First-principles data

According to r²SCAN, the random-alloy phase of ZnGe0.625Si0.375P2 in No. 122 has a volume of 19.5 Å³/atom.
According to r²SCAN, CdPtGeO5 in No. 15 has a volume of 12.1 Å³/atom.
At the r²SCAN level, BaNi2P2 in No. 139 shows a volume of 18.4 Å³/atom.
According to r²SCAN, a random alloy of Ti0.25Sc0.75Rh3 in Pm-3m has a volume of 14.6 Å³/atom.
According to r²SCAN, gamma-Na2B4O7 in P-1 has a volume of 10.1 Å³/atom. Experiment gives Na2B4O7 (P-1) a volume of 10.14 Å³/atom (298 K, diffraction).
At the r²SCAN+rVV10 level, rhenium sulfide selenide (ReSeS) in No. 2 shows a volume of 19.7 Å³/atom.
According to r²SCAN, V9Te8 in No. 1 has a volume of 23.2 Å³/atom.
According to r²SCAN, the random-alloy phase of Ag0.312Cu2.688PS4 in No. 31 has a volume of 17.6 Å³/atom.
According to r²SCAN, the random-alloy phase of Y1.25La0.75O3 in No. 206 has a volume of 16.2 Å³/atom.
At the r²SCAN level, cubic perovskite barium zirconate shows a volume of 14.9 Å³/atom. Measurements on it find a volume of 14.73 Å³/atom (diffraction).
According to r²SCAN, GdAlO3 perovskite in Pnma has a volume of 10.4 Å³/atom. Experimentally, it has a volume of 10.38 Å³/atom (295 K, diffraction).
At the r²SCAN+rVV10 level, Ba2NiZn in No. 160 shows a volume of 34.6 Å³/atom.